- monoclinic Sb2Ni4O9 [No. 4]: r2SCAN largest local magnetic moment (spin contribution) 1.780 Bohr magnetons
- monoclinic NaMnZr2F11 [No. 12]: PBE+U largest local magnetic moment (spin contribution) 4.690 Bohr magnetons
- hexagonal SmCo2Al3 [No. 191], +1% biaxial strain in the (0001) plane: PBEsol largest local magnetic moment (spin contribution) 5.394 Bohr magnetons, average in-plane stress (σ_xx + σ_yy)/2 (tensile > 0) 1.384 GPa
- monoclinic MnZnSb2O7 [No. 5], -1.6% uniaxial strain along [010]: LDA largest local magnetic moment (spin contribution) 4.642 Bohr magnetons, elastic strain energy 0.388 meV per atom, uniaxial stress σ (positive in tension) -0.533 GPa
- Ge2V2Te5 [P-3m1], P-3m1 order with 29% unlike pairs: rVV10 largest local magnetic moment (spin contribution) 2.030 Bohr magnetons
- orthorhombic MgFeCr4O8 [No. 44]: PBE+U largest local magnetic moment (spin contribution) 3.710 Bohr magnetons
- MnO2 [P42nm], at 8 GPa: LDA largest local magnetic moment (spin contribution) 2.597 Bohr magnetons [lab value: MnO2 (rutile, P42/mnm) at ambient pressure: ordered moment 2.34 μB (for Mn, neutron scattering)]
- Cr3SbF12 [Im-3m]: r2SCAN largest local magnetic moment (spin contribution) 2.880 Bohr magnetons